First-principles data

| Crystal | Space group | System | Method | Remark | Result | measured |
|---|---|---|---|---|---|---|
| O8 Si1 Ti3 | C2/m | constrained to the Sn3SiO8 lattice | PBE | - | hole mass (harmonic mean over directions) 2.145 m_e | - |
| Ta-Al compound TaAl2 | P6222 | under 8 GPa | MACE-MPA-0 (machine-learned potential) | - | volume 15.8 Å³ per atom | - |
| Al6NP5 | C222 | - | PBE | - | theoretical band gap 1.14 eV | - |
| NaTlSb2Te4 | C2/m | - | PBE+D3 | - | electron effective mass 0.15 electron masses | - |
| TiWSi4 | Amm2 | -3.6% biaxial strain in the (001) plane | PET-OMat-S (machine-learned potential) | - | volume 13.7 Å³ per atom | - |
| cobalt indium phosphide Co2InP | P21 | - | PBEsol | - | formation energy -0.21 eV per atom | - |
| SrPbTi2O6 | Pmm2 | - | PBE | - | longest distance from Ti to its first shell of neighbours 2.036 Å | - |
| bismuth monobromide | C2/m | - | PET-MAD-S 1.6+D3(BJ) (machine-learned potential) | - | volume 35.4 Å³ per atom | - |
| Sc2Ge2Te5 | P-3m1 | -1% uniaxial strain along [1-100] | rev-vdW-DF2 | - | mean transverse strain 0.236 % | - |
| As2 Ga1 In3 P2 | Cm | +4.5% equibiaxial strain in (001) | HSE06@PBE | doubtful: the step to a band edge, which was taken from another method's bands, may not hold here | theoretical band gap 0.00 eV | - |
| FeCoPdNi | Pmm2 | - | EAM (force field) | - | volume 12.3 Å³ per atom | - |
| C1 N3 Zr4 | Cmmm | - | r2SCAN | - | formation energy -1.80 eV per atom | - |
| LiInCl4 | R-3m | at 2 GPa | PBE | - | lowest optical phonon at the zone centre (negative if imaginary) -75.62 cm⁻¹ | - |
| Ni | Fm-3m | - | AM05 | - | volume 10.3 Å³ per atom | volume = 10.94 Å³/atom (diffraction) |
| chalcopyrite AGSe | I-42d | under biaxial strain of -3.6% in the (001) plane, other dimensions fixed | PBE | - | energy relative to the unstrained cell 27.16 meV/atom; mean in-plane stress, positive in tension -4.940 GPa | - |
| 2H-silicon | - | - | LDA | - | volume 19.6 Å³ per atom | Si (Fd-3m): volume = 20.02 Å³/atom (298 K, diffraction) |